First-principles data

In the lab, In2S3 (R-3c) shows a volume of 21.83 Å³/atom (diffraction). r2SCAN+rVV10 gives orthorhombic In2S3 [Fddd] an average volume per atom of 22.6 A^3/atom.
r2SCAN meta-GGA gives Mg3TaIr4 [P4/mmm] an average volume per atom of 14.9 A^3/atom.
r2SCAN+rVV10 gives Ag2HgSiSeS3 [Cm] an average volume per atom of 22.6 A^3/atom.
HSE06 hybrid DFT gives tetragonal Zn4TeSe2S [I-42m] an average volume per atom of 23.6 A^3/atom.